With RPBE, we obtain for zinc-blende CdS (F-43m) an a-axis lattice constant of 6.008 Å. As measured, it has a = 5.818 Å. With DFT (PBE), we obtain for zirconium disilicide (Cmcm) a K0 of 126 GPa. With DFT (r2SCAN), we obtain for malayaite (SnCaSiO5) a cohesion energy of 5.78 eV/atom. With RPBE, we obtain for chiolite (Al3Na5F14) a V/N of 13.1 Å³ per atom. As measured, it has a volume of 11.63 Å³/atom (diffraction).